- copper cobalt chromium telluride CuCoCr3Te6 (P312): r2SCAN magnetic moment 0.92 μB per atom
- Ti2FeAl (F-43m): r2SCAN formation energy -0.21 eV per atom
- MoOF (Pmn21): r²SCAN+U net moment per magnetic atom with spins free to turn 0.00 μB
- yttrium scandium nitride YSc5N6 (C2/m), (131) surface plane: r2SCAN surface energy 1.26 J/m²
- vanadium beryllium phosphide V2BeP (P2_1/m): r2SCAN volume 11.3 Å³ per atom
- CaGe2Br6 (P-31m): HSE06 theoretical band gap 3.44 eV
- lutetium beryllium oxide Lu2BeO4 (I4/mmm): r2SCAN volume 9.8 Å³ per atom
- Cu2MgSiS4 (Pmn2_1): r2SCAN volume 18.6 Å³ per atom; vs experiment: volume 18.83 Å³/atom (293 K, diffraction)
- MnFeBO4 (Pnma): r²SCAN+U formation energy -2.15 eV per atom
- neodymium iron iridium oxide Nd2FeIrO6 (P2_1/c): r2SCAN volume 12.1 Å³ per atom
- TaVNi4 (P4/mmm): r2SCAN formation energy -0.24 eV per atom
- Zr3Ti2Mn3 (P63/mcm): r2SCAN density 6.01 g/cm³, energy above competing phases 44 meV/atom, cohesive energy 4.57 eV/atom, states at Fermi level 1.06 per eV per atom
- NiCoMnMo4B7N7S8Cl6 (P-3): r²SCAN+rVV10 density 3.54 g/cm³, energy above competing phases 34 meV/atom, cohesive energy 5.42 eV/atom
- cubic Laves phase LaAl2 (Fd-3m): r2SCAN magnetic moment 0.00 μB per atom
- intermetallic HfCuIn (F-43m): PBEsol formation energy -0.17 eV per atom
- silver mercury gallium telluride AgHg2GaTe4 (I-42m): r²SCAN+rVV10 volume 32.4 Å³ per atom